Simulation summary

PtCuAl₂ (P4/mmm, tetragonal)
functional: GGA-PBEsol
compression modulus: 167 GPa

ordered Ta₀.₅Nb₀.₅C (P-6m2, hexagonal), external pressure of 5 GPa
functional: GGA-PBE
cell length a: 3.678 Å
lattice constant c: 4.406 Å
theoretical density: 9.581 g/cc
mean nearest-neighbour distance: 2.124 Å
minimum first-shell distance around C: 2.124 Å
longest C–neighbour distance in the first coordination sphere: 2.203 Å

TiNbRu₂ (Pmma, orthorhombic)
functional: PBE+D2
theoretical energy band gap: 0.00 eV

VMoGe₄ (P2₁/m, monoclinic), ε_[100] = -3%, uniaxial
functional: GGA-PBEsol
cell length a: 6.115 Å
b: 3.438 Å
lattice constant c: 8.573 Å
theoretical density: 8.060 g/cc
mean nearest-neighbour distance: 2.549 Å
minimum first-shell distance around V: 2.518 Å

CsW2O6 (Fd-3m)
functional: LDA
theoretical energy band gap: 0.00 eV

PbSiGe2 (Pmm2), +4.5% uniaxial strain along [100], other dimensions held
functional: GGA-PBE
mean nearest-neighbour distance: 2.594 Å
minimum first-shell distance around Pb: 2.703 Å
longest Pb–neighbour distance in the first coordination sphere: 2.765 Å

Mo₂CoNiP₂ (P-62m, hexagonal), shear strain of +3% between the [0001] and [1-100] directions
functional: GGA-PBE
remark: doubtful: the average over energy may be far from the value at the Fermi level itself, and can even change the other way
average DOS within approximately ±0.4 eV of the Fermi level: 0.637 states/eV per atom

Na₃CoF₆ (P2₁/c, monoclinic)
functional: r²SCAN
maximum local spin moment: 3.240 Bohr magnetons

Ga₂NP (R3m, rhombohedral), external pressure of 3 GPa
functional: GGA-PBE
theoretical energy band gap: 0.00 eV

omega-Zr (P6/mmm, hexagonal)
functional: MEAM (force field)
compression modulus: 93 GPa
expt.: bulk modulus 104 GPa (ultrasonic interferometry at 6.9-10.9 GPa)

MnRhAg₂ (Fm-3m, cubic), external pressure of 3 GPa
functional: r²SCAN
magnetic moment per atom: 1.18 μB per atom

Li₂TaNbO₆ (R-3, rhombohedral)
functional: GGA-PBE
E_form: -2.62 eV atom⁻¹

beta-Mn₂V₂O₇ (C2/m, monoclinic), biaxial ε∥ = +3%, (100) plane
functional: PBE+U
magnetic moment per atom: 0.91 μB per atom

HfPb (Pm-3m)
functional: GGA-PBEsol
remark: without LO-TO splitting
top zone-centre optical mode: 119 1/cm

ordered Mg₀.₅Zn₀.₅Se (R3m, rhombohedral)
functional: GGA-PBE
compression modulus: 50 GPa

Na₄SnO₃ (Cc, monoclinic), biaxially strained by -2.4% in the (100) plane, cell otherwise fixed
functional: r²SCAN
conduction-band effective mass: 1.41 m0